First-principles data

Calculations on TiSc₂N₃ [P3̄m1] with r2SCAN+rVV10 yield a formation energy per atom of -2.18 eV atom⁻¹. With HSE06, we obtain for magnesium heptaboride (MgB₇) [Imma] a calculated bandgap of 2.15 eV. In the lab, it shows a band gap of 1.9 eV (single crystal, UV-vis spectroscopy). With r2SCAN+rVV10, we obtain for Sn₂InTe₃ [P3̄m1] a crystal density of 6.59 g cm⁻³, an energy relative to competing phases of 28 meV/atom, an E_coh of 3.16 eV atom⁻¹ and a density of states at the Fermi level of 0.34 per eV per atom. With r2SCAN, we obtain for Ba6Au3Sb [P21/m] a formation energy per atom of -0.78 eV atom⁻¹. With r2SCAN+rVV10, we obtain for the (110) surface of Sr2ZnMoO6 [I4/m] a surface formation energy of 1.28 J/m^2. With r2SCAN, we obtain for Ti₂ZrO₆ [P3̄1m] a calculated bandgap of 3.15 eV. Calculations on Y₃C₂ [P3̄m1] with r2SCAN yield a volume of 21.3 Å^3/atom. With r2SCAN, we obtain for SnRhY(303̄2) [P6̄2m] a surface formation energy of 1.24 J/m^2. With RPBE, we obtain for the (11-20) surface of BaIr2O6 [R3] an E_ad of O using RPBE of 1.22 eV, an E_ad of Cl using RPBE of -0.31 eV and a ΔE_O* − ΔE_Cl* (RPBE) of 1.52 eV. Calculations on ZnIn2TeS3 [P3m1] with r2SCAN+rVV10 yield an incompressibility of 41 GPa. With r2SCAN, we obtain for interstitial Cu in Mg2As2O7·2H2O [P21/c] (remark: may include the filling of a band, with the framework broken) a binding energy of an extra copper atom to the host lattice of -3.28 eV. Calculations on Al₂Mg₂Po₅ [P3̄m1] with r2SCAN+rVV10 yield a volume of 32.6 Å^3/atom.